Formula	Space group	System	Theory	Remark	Result	experimental value
Bi₄GeTe₇	P-3m1	-	r2SCAN+rVV10, harmonic	-	r2SCAN wavenumber of the lowest Γ-point optical phonon (negative when imaginary) 11 1/cm; largest vibrational wavenumber at the Brillouin-zone centre (r2SCAN, LO shift omitted) 152 1/cm; DFT (r2SCAN) frequency of the lowest-lying period-doubling lattice mode (imaginary taken as negative) 8 1/cm; most negative vibrational frequency with the r2SCAN meta-GGA (0 if all frequencies are real) 0 1/cm; maximum phonon frequency (r2SCAN) 153 1/cm; r2SCAN phonon frequency averaged over all modes 83 1/cm	-
Nb₂Sn	I4/mmm	-	DFT (r2SCAN)	-	incompressibility 162 GPa	-
L12 TiPd₃	-	-	DFT (r2SCAN)	-	volume per atom 14.8 Å³/atom	volume = 13.94 Å³/atom (diffraction)
alpha-GeS	-	-	rev-vdW-DF2	-	ρ 4.16 g cm⁻³; energy above the convex hull of competing phases -82 meV atom⁻¹	density = 4.24 g/cm³ (orthorhombic, single crystal, calculated from X-ray cell)
spinel CoFe₂O₄	-	-	Boltzmann equation in r2SCAN	without scattering by electrons or spins	max/min LTC anisotropy at 300 K (DFT-r2SCAN + BTE) 1.00; r2SCAN BTE phonon thermal conductivity κ_ph in the direction of poorest heat conduction at 300 K 14.85 W/mK; avg. lattice thermal conductivity (LTC) at 300 K with the r2SCAN meta-GGA 14.85 W/mK	thermal conductivity = 6.28 W/(m K) (inverse spinel, 298 K, approximate)
CaMg8Pd4	I4/mmm	-	DFT (r2SCAN)	-	net spin moment 0.00 μB/atom	-
CrCoGe	P63/mmc	-	DFT (r2SCAN)	metallic, and in good metals electrons carry most of the heat	κ_e at 300 K (Wiedemann–Franz, PBEsol) 15.00 W/mK; average sound velocity v_m 3.10 km/s; highest acoustic velocity v_max over all propagation directions 6.26 km/s; minimum sound velocity over all directions 2.19 km/s; polycrystalline specific acoustic impedance ρv_L 45.1 MRayl; minimum lattice thermal conductivity at 300 K (Cahill model) 1.01 W/mK	-
La2ThSe5	Pnma	-	hybrid DFT (HSE06)	-	calculated electronic band gap 1.82 eV	-
SrCdCl₄	I4₁/a	-	DFT (r2SCAN)	-	volume per atom 27.2 Å³/atom	-
schafarzikite-type MgSb₂O₄	-	temperature: 300	Boltzmann equation in PBEsol	-	average lattice thermal conductivity at 300 K from the Boltzmann transport equation (PBEsol) 2.23 W/mK; lattice thermal conductivity along the least conductive direction at 300 K (BTE, PBEsol) 1.82 W/mK; lattice thermal conductivity anisotropy κ_max/κ_min at 300 K (PBEsol, BTE) 1.69; mean frequency-normalised phonon broadening at 300 K from Boltzmann transport with the PBEsol functional 2.96 %; relative contribution of phonon coherences to the lattice thermal conductivity at 300 K (BTE, PBEsol) 15.48 %	-
Ge₃P₄	P-43m	-	strained cells' stresses (r2SCAN)	-	longitudinal elastic constant c_l (input to AMSET) 129 GPa	-
CaAg₂S₂	P-3m1	-	strained cells' levels (r2SCAN, without spin-orbit coupling)	-	conduction-band deformation potential 2.8 eV	-